Computed values

ordered Mg0.75Zn0.25S (P3m1) by HSE06@PBE => calculated band gap 4.0 eV
dicesium oxide (R-3m) by HSE06@PBE => calculated band gap 1.8 eV; vs observed: band gap = 2.0 eV (approximate)
aluminium nitride (Fm-3m), +2% uniaxial strain along [111], other dimensions held by GW (G₀W₀@PBE) => calculated band gap 5.6 eV; vs observed: unstrained AlN (P63mc): band gap = 6.19 eV (7 K)
SnCSi2O8 (C2), on the lattice of GeCSi2O8 by DFT (r2SCAN) => calculated band gap 3.8 eV
AuSn4 (Ccce), on the lattice of NiSn4 by DFT (PBE) => calculated band gap 0.0 eV
PbZnS2 (P3m1) by GLLB-SC => calculated band gap 1.8 eV
TaWTe4 (P-6m2), +2.25% shear strain between [1-100] and [0001] by r2SCAN+rVV10 => calculated band gap 0.0 eV
strontium lanthanum gallate (I4mm), +1.5% biaxial strain in the (110) plane by GW (G₀W₀@PBE) => calculated band gap 5.2 eV
ZrVN2 (Pmm2) by hybrid DFT (HSE06) => calculated band gap 0.0 eV
NaLi2Sc3N3Cl3 (Cm) by hybrid DFT (HSE06) => calculated band gap 4.8 eV
A15 Nb3Sb, +2% biaxial strain in the (111) plane, other dimensions held by r2SCAN+rVV10 => calculated band gap 0.0 eV; vs observed: unstrained Nb3Sb (A15, Pm-3n): band gap = 0 eV (a metal, no gap)
double perovskite Cs2AgInBr6 (Fm-3m), on the lattice of Cs2AgBiBr6 by DFT (PBE) => calculated band gap 0.4 eV; vs observed: unstrained Cs2AgInBr6 (Fm-3m): optical gap = 2.36 eV (powder, diffuse reflectance)
InBAsSb (Pmm2) by DFT (LDA) => calculated band gap 0.0 eV
TaNb2N3 (P2/m) by DFT (PBE) => calculated band gap 0.0 eV
CaFe2HfO6 (R32) by DFT (PBEsol) => calculated band gap 0.0 eV
yttrium indate (R32) by hybrid DFT (HSE06) => calculated band gap 4.2 eV; vs observed: YInO3 (P63cm): band gap = 3.8 eV (powder, diffuse reflectance edge)
TaV3O8 (Amm2), +0.5% uniaxial strain along [010] by DFT (r2SCAN) => calculated band gap 0.0 eV
AgIn (C2/m), -3.6% biaxial strain in the (001) plane, other dimensions held by SCAN => calculated band gap 0.0 eV
w-boron nitride, +3% biaxial strain in the (0001) plane, other dimensions held by GW (G₀W₀@PBE) => calculated band gap 6.9 eV; vs observed: unstrained BN (hexagonal, P63/mmc): band gap = 5.9 eV
PtRu2GaAl2 (Cmmm), at 2.5 GPa by DFT (r2SCAN) => calculated band gap 0.0 eV
KO3Br (R3m) by GW (G₀W₀@PBE) (remark: doubtful: the step to a band edge, which was taken from another method's bands, may not hold here) => calculated band gap 6.1 eV
InB2N2P (Cm) by HSEsol => calculated band gap 1.3 eV
ordered Mg2Ge0.5Si0.5O4 (F-43m) by PBE0+D3(BJ)-ATM => calculated band gap 6.7 eV
ordered TaW0.5Mo0.5Se4 (Pmm2), +3.6% biaxial strain in the (010) plane by PBE+D3(BJ) => calculated band gap 0.0 eV
barium disulfide (Cmcm) by DFT (PBEsol) => calculated band gap 1.1 eV; vs observed: BaS2 (C2/c): band gap = 2.72 eV (nanostructure, diffuse reflectance)
Pt6GeSi2 (P-62m), -1% biaxial strain in the (0001) plane by PW91 => calculated band gap 0.0 eV
anatase hafnium(IV) oxide by MS2 => calculated band gap 4.6 eV; vs observed: HfO2 (phase not stated): band gap = 5.8 eV (approximate value)
HfFeSe (F-43m), -1.2% uniaxial strain along [111] by DFT (PBE) => calculated band gap 0.0 eV
Hf2ZrS4Se2, 2D form by HSE06@PBE => calculated band gap 1.9 eV
cuprite (red copper oxide), +4.5% biaxial strain in the (001) plane, other dimensions held by GW (G₀W₀@LDA) => calculated band gap 1.1 eV; vs observed: unstrained Cu2O (Pn-3m): band gap = 2.0 eV (bulk)
Sr3VO4 (Pm-3m) by DFT (r2SCAN) => calculated band gap 2.3 eV
SiO2 (Ima2) by DFT (PBE) => calculated band gap 6.7 eV; vs observed: SiO2 (quartz, P3121): band gap = 9.0 eV (approximate)